{"compound": "scheelite ScVO4", "method": "LDA+U", "calculated bandgap energy [eV]": 2.47, "measured": "ScVO4 (I41/amd): optical gap = 3.49 eV (77 K, lowest band of the luminescence excitation spectrum)"}
{"compound": "VF5 (vanadium fluoride)", "space_group": "Cc", "system": "at 0.5 gigapascals", "method": "DD-r2SCANH", "calculated direct band gap [eV]": 8.275}
{"compound": "Ni6In5Sn", "space_group": "R32", "system": "+1.5% shear strain between [0001] and [1-100]", "method": "DFT (LDA)", "DOS within ~0.4 eV of EF [states/eV per atom]": 0.551}
{"compound": "intermetallic Pd6Cu2AgZn3", "space_group": "P-1", "method": "r2SCAN+SOC", "remark": "doubtful: it includes the strain energy of another functional's geometry", "heat of formation [eV atom⁻¹]": -0.26}
{"compound": "CaSc2AlO (calcium scandium aluminum oxide)", "space_group": "P4/mmm", "method": "DFT-PBEsol", "remark": "without LO-TO splitting", "highest phonon wavenumber at q = 0 (without LO–TO splitting) [cm-1]": 466}
{"compound": "Ru3ZrSi2 (ruthenium zirconium silicide)", "space_group": "P-3m1", "method": "MS2", "calculated bandgap energy [eV]": 0.00}
{"compound": "Cs2SiGeH6", "space_group": "Pm", "method": "MACE-MPA-0+D3(BJ) (machine-learned potential)", "remark": "doubtful: it relaxed to a cell whose proportions differ from the given one's by over 8%", "K0 [GPa]": 14}
{"compound": "wurtzite ZnTe", "system": "at 0.5 gigapascals", "method": "Stillinger-Weber (force field)", "atomic volume [Å³/atom]": 28.1, "measured": "ZnTe (P63mc) at ambient pressure: volume = 27.59 Å³/atom (diffraction)"}